LDA gives marcasite-type RuSb2 [Pnnm] an average volume per atom of 21 Å³/atom. As measured, it has a volume of 21.05 Å³/atom (diffraction).
PBE predicts that ordered Si0.25Ge0.75O2 [#5] has an average electron effective mass of 0.50 mₑ.
PBEsol predicts that TaPb2CGe2 [P3m1] (at 1.5 GPa) has an electronic DOS in a window of about ±0.2 eV centered on the Fermi energy of 0.460 states/eV per atom.
PBE predicts that CuMgPBr [#25] (lattice parameters set to MgCuPI values) has a mean distance to the closest neighbouring atom of 2.413 Å and a ⟨dNN⟩ (Br site, 4-fold coordination) of 2.811 Å.
LDA predicts that tin(II) oxide [#31] (-3% equibiaxial strain in (010)) has a hole eff. mass (directional harmonic avg.) of 0.819 mₑ, a strain energy of 9.402 meV per atom and a mean in-plane normal stress in the tension-positive convention of -3.057 GPa.
PBEsol predicts that SnSi4C5 [R3m] has a cell length a of 3.173 Å, a c of 39.21 Å, a ρ of 4.241 g/cm3, a mean distance to the closest neighbouring atom of 1.902 Å, a minimum first-shell coordination distance d_min of C of 1.850 Å and a maximum first-shell C–neighbour separation r_max of 2.052 Å.
SevenNet-0 (machine-learned potential) predicts that Ga3AlNAs3 [Pm] has an enthalpy of formation of -0.3 eV atom⁻¹.
PET-OMAD-S (machine-learned potential) gives GaC [#194] a lowest q = 0 optical phonon frequency ν_opt (minus sign if imaginary) of -84.48 cm-1.
PBEsol predicts that Al3As2Sb [P3m1] has an enthalpy of formation of -0.3 eV atom⁻¹.
rev-vdW-DF2 gives a 2D slab of ordered In0.5Ga0.5Se a calculated energy band gap of 1.5 eV.
HSE06@PBE predicts that WHfLi2O6 [#146] (+1.2% [0001] uniaxial strain) has a calculated Eg^dir of 4.899 eV.
PET-OMat-S (machine-learned potential) gives Al12CuIr3 [#25] an enthalpy of formation of -0.5 eV atom⁻¹.
PBE predicts that zinc tin trioxide [#12] ([100], [010] shear strain component = +1.5%) has an average electron effective mass of 0.16 mₑ.
PBE predicts that MgV2O6 [C2/m] has a minimum first-shell coordination distance d_min of V of 1.643 Å and a maximum first-shell V–neighbour separation r_max of 2.104 Å.
PBE predicts that NbTaNa2O6 [#146] (+1.5% [0001] uniaxial strain, lateral dimensions fixed) has a mean distance to the closest neighbouring atom of 2.024 Å and a maximum first-shell Na–neighbour separation r_max of 2.589 Å.
MACE-MPA-0 (machine-learned potential) gives D03 SnCu3 an enthalpy of formation of 0.1 eV atom⁻¹. Measurements on SnCu3 (phase not stated) find a formation enthalpy of -0.087 eV/atom (298 K).